Calculated properties

* niobium telluride (Nb$_2$Te) in P4/nmm, tetragonal: r2SCAN+D3(BJ) average volume per atom 21.3 Å³ per atom
* intermetallic BaPt$_4$Ga in F$\bar{4}$3m, cubic: HSE06 average volume per atom 19.2 Å³ per atom
* RbTaOBr$_4$ in C2, monoclinic: LDA average volume per atom 25.8 Å³ per atom
* magnesium cadmium selenide (MgCd$_4$Se$_5$) in R3m, rhombohedral, +1.2% isotropic strain within the (0001) plane: PBEsol average volume per atom 28.1 Å³ per atom
* intermetallic PdNiAuIn in Pmmm, orthorhombic, -1% isotropic strain within the (001) plane: r2SCAN average volume per atom 15.4 Å³ per atom
* Mg$_2$Zn$_3$CdS$_2$Se$_4$ in P1, triclinic: PBEsol average volume per atom 23.3 Å³ per atom
* Ga3N2As in P3m1, -1% biaxial strain in the (10-10) plane: r2SCAN average volume per atom 14.5 Å³ per atom
* cubic spinel Ge$_3$N$_4$, P = 2.5 GPa: MACE-MPA-0 (machine-learned potential) average volume per atom 10.2 Å³ per atom
* YBiSe$_2$F$_2$ in Pm, monoclinic: rVV10 average volume per atom 21.2 Å³ per atom
* Sc$_6$TeO$_{12}$ in R$\bar{3}$, rhombohedral: r2SCAN average volume per atom 11.4 Å³ per atom
* lanthanum scandium copper silicide (LaScCuSi$_2$) in I$\bar{4}$m2, tetragonal: PBEsol average volume per atom 19.3 Å³ per atom
* K2Na2TiTe4 in C222, -2% biaxial strain in the (100) plane: HISS average volume per atom 40.8 Å³ per atom
* PS in C2/c, at 2 GPa: rVV10 average volume per atom 21.3 Å³ per atom; vs lab value: PS (C2/c) at ambient pressure: volume = 23.57 Å³/atom (diffraction)
* MgY2Au in P4/mmm: OFR2 average volume per atom 24.3 Å³ per atom
* ScNiRhSi2 in I-4m2: PBEsol average volume per atom 14.3 Å³ per atom
* strontium manganese arsenide (SrMnAs) in P4/nmm, tetragonal: BEEF-vdW (remark: not the ground state) average volume per atom 24.3 Å³ per atom
* HgMg$_3$STe$_3$ in P3m1, trigonal: HSE12 average volume per atom 31.0 Å³ per atom
* intermetallic Au$_5$Sn in P$\bar{1}$, triclinic: HSE06 average volume per atom 18.5 Å³ per atom; vs lab value: Au5Sn (R32): volume = 17.88 Å³/atom (diffraction)
* intermetallic TaAlCu$_4$ in F$\bar{4}$3m, cubic: mBEEF average volume per atom 12.8 Å³ per atom
* rubidium scandium oxide (RbScO$_2$) in P6$_3$/mmc, hexagonal, P = 4.5 GPa: PET-OMAD-S (machine-learned potential) average volume per atom 13.8 Å³ per atom; vs lab value: RbScO2 (P63/mmc) at ambient pressure: volume = 14.63 Å³/atom (diffraction)
* indium aluminum nitride (In$_5$Al$_3$N$_8$) in Cm, monoclinic: BEEF-vdW average volume per atom 13.9 Å³ per atom
* CaAg2Sn in P4/mmm: HSE06 average volume per atom 22.8 Å³ per atom
* nickel indium antimonide (Ni$_9$InSb$_2$) in P$\bar{3}$m1, trigonal: r2SCAN average volume per atom 12.5 Å³ per atom
* strontium molybdenum fluoride (SrMoF$_6$) in P312, trigonal, +0.8% isotropic strain within the (11$\bar{2}$0) plane: HSE06 average volume per atom 17.3 Å³ per atom
* Al2AsSb in R3m, -0.5% uniaxial strain along [11-20]: r2SCAN average volume per atom 26.1 Å³ per atom
* Rb2Li2SnO4 in C2/m: optB88-vdW average volume per atom 14.2 Å³ per atom
* TeS$_3$ in R$\bar{3}$c, rhombohedral: TM average volume per atom 20.4 Å³ per atom
* SiSn in P63mc: AM05 average volume per atom 27.0 Å³ per atom
* intermetallic Pd$_9$MgZn$_2$ in P$\bar{3}$m1, trigonal: AM05 average volume per atom 14.4 Å³ per atom
* calcium magnesium sulfide (Ca$_5$MgS$_6$) in C2/m, monoclinic: r2SCAN average volume per atom 22.2 Å³ per atom
* Zr$_3$HfCN$_3$ in P4mm, tetragonal: r2SCAN+SOC average volume per atom 12.2 Å³ per atom
* InPS in P2$_1$/m, monoclinic: PET-OMAD-S (machine-learned potential) average volume per atom 20.0 Å³ per atom